Computed values

Q: What does HSE06 give for Hf2NbGe2 [P4/mbm, no. 127]?
A: The volume per atom is 18.0 Å3/atom.

Q: What does MEAM (force field) give for VPd3 [P63/mmc, no. 194]?
A: The volume per atom is 14.5 Å3/atom.
As measured, VPd3 (I4/mmm) has a volume of 14.34 Å³/atom (diffraction).

Task: estimate the PBEsol result for platinum monosilicide [I4/mcm, no. 140].
Answer: volume per atom 19.5 Å3/atom
Experiment gives PtSi (Pnma) a volume of 14.95 Å³/atom (diffraction).

Q: What does EAM (force field) give for NiAg3Al [Cm, no. 8]?
A: The volume per atom is 15.9 Å3/atom.